Computed values

In4O8Sn (#12), uniaxial strain ∥ [001]: -2.4% by r2SCAN meta-GGA => atomic volume 14.4 Å3/atom
3R-In2S4Zn, (0001) in-plane biaxial strain of +1.5% by DFT-LDA => atomic volume 22.0 Å3/atom; vs measured: unstrained In2S4Zn (R3m): volume 22.65 Å³/atom (diffraction)
RbBaHgAs (F-43m) by r²SCAN+D3(BJ) => atomic volume 33.2 Å3/atom
Cu2O4Zn (#141) by r2SCAN meta-GGA => atomic volume 10.9 Å3/atom